Simulation summary

At the AM05 level, WC-type RuB (biaxial ε∥ = -2%, (10-10) plane) shows a cell volume per atom of 9.6 Å^3/atom. At the DFT-r2SCAN level, In2Al4N5As (Cm) shows a density of states within about 0.4 eV of the Fermi energy of 0.036 states/eV per atom and a maximum phonon frequency at Γ (simulation cell) of 739.9 cm^-1. At the r²SCAN+rVV10 level, Cu3Au-type PtNi3 shows a magnetization M of 0.71 μ_B/atom. When it is measured, the saturation moment per atom is 0.38 μB (Cu3Au type (L1_2), ordered, annealed, ordered; extrapolated to 0 K). According to evGW@r²SCAN, Cu2ZnSnS3Se (P1) (+1% uniaxial strain along [010]) has a calculated energy gap of 0.60 eV. According to r²SCAN-L, Cs2TeCl4I2 (#87) has an electron effective mass of 0.42 m_0. According to DFT-HSE06, HfTi2Zn (#123) (remark: doubtful) has an average band velocity magnitude at EF of 3.433 10⁵ m/s. At the PBEsol+SOC level, ordered Pb2PI0.5Br0.5 (#10) (constrained to the Ba4P2IBr lattice) shows a lowest optical phonon frequency at Γ (imaginary shown as negative) of -65.18 cm^-1. At the OFR2 level, CaNi3 (#166) shows a cell volume per atom of 16.3 Å^3/atom. At the DFT (LDA) level, AgAlTe2 (#115) shows a Debye temperature (elastic) of 192.6 K. According to HSE12s, C15 NbCo2 (Fd-3m) has a density of states within about 0.2 eV of the Fermi energy of 0.644 states/eV per atom. At the DFT-r2SCAN level, HfOTe (#129) (remark: without LO-TO splitting) shows a highest Γ-point phonon frequency of 572 cm^-1. According to PBEsol+D3, CdO (I4/m) has a cell volume per atom of 19.1 Å^3/atom. Measurements on CdO (Fm-3m) find a volume of 12.95 Å³/atom (diffraction). At the AM05 level, V4GaGe (#123) (biaxial ε∥ = -1%, (001) plane) shows a density of states within about 0.2 eV of the Fermi energy of 0.745 states/eV per atom, a strain energy per atom of 2.972 meV/atom and a direction-averaged in-plane stress σip (positive for tension) of -3.531 GPa. At the MACE-MPA-0 (machine-learned potential) level, Ta2Ti3Ge (#166) shows a lowest optical phonon frequency at Γ (imaginary shown as negative) of -63.57 cm^-1. According to DFT-PBEsol, Ba2CuO2Br (#166) has a formation energy per atom of -2.14 eV per atom. According to MACE-MPA-0 (machine-learned potential), WPd4 (#139) has a VRH shear modulus G of 78.70 GPa, a modulus of elasticity (Hill average) of 208.0 GPa, a c11 of 332.3 GPa, a c12 of 111.2 GPa, a c13 of 151.3 GPa and a c33 of 258.0 GPa. At the DFT-r2SCAN level, HgHBr (#1) shows a calculated energy gap of 2.11 eV. According to SevenNet-0 (machine-learned potential), In5AlN6 (#146) has a cell volume per atom of 15.1 Å^3/atom. At the DFT-PBEsol level, Ag5In (P-62m) shows a lowest optical phonon frequency at Γ (imaginary shown as negative) of 71.11 cm^-1. According to TM, LaNbS4 (#88) has a hole conductivity effective mass (directional harmonic mean) of 1.107 m_0. At the DFT-HSE06 level, ordered GaP0.6Sb0.4 (#119) shows a calculated minimum direct band gap of 1.042 eV. According to rev-vdW-DF2, AgNiIn2Bi2 (#22) has a formation energy per atom of 0.05 eV per atom. According to r²SCAN+D3(BJ)-ATM, Na2LiAg3C6 (#155) (ε_[11-20] = +2.25%, uniaxial) has a one-third of the trace of the high-frequency dielectric tensor of 3.560 and a directionally averaged long-wavelength refractive index of 1.887. At the DFT-HSE06 level, Ti2TaGe (#225) (constrained to the Ti2TaSn lattice) shows a density of states within about 0.2 eV of the Fermi energy of 0.652 states/eV per atom and an average band velocity magnitude at EF of 3.805 10⁵ m/s. According to optPBE-vdW, ordered Cu2Sn0.5Ge0.5S3 (#8) has a calculated energy gap of 0.00 eV. According to DFT-PBEsol, PtPdNi4 (#216) (constrained to the MnPdNi4 lattice) has a density of states within about 0.2 eV of the Fermi energy of 1.680 states/eV per atom, a spin polarization P close to the Fermi level of -70.69 % and a maximum local spin moment of 0.681 μ_B. At the vdW-DF3-opt2 level, Y3ScIr4 (#123) shows a density of states within about 0.2 eV of the Fermi energy of 0.342 states/eV per atom. According to DFT-PBEsol, ordered InP0.2Sb0.8 (#82) (remark: without LO-TO splitting) has a highest Γ-point phonon frequency of 294 cm^-1. According to AM05, HfRuIrAl (#216) (remark: doubtful: it includes the strain energy of another functional's geometry) has a formation energy per atom of -0.92 eV per atom. At the optB88-vdW level, Hf5Cu (#123) shows a calculated energy gap of 0.00 eV. At the DFT-r2SCAN level, InAsO3 (R3m) shows a formation energy per atom of -1.52 eV per atom. According to DFT-r2SCAN, ordered Ga0.25Al0.75As0.25Sb0.75 (#156) (ε_[0001] = +2.4%, uniaxial) has a cell volume per atom of 28.2 Å^3/atom.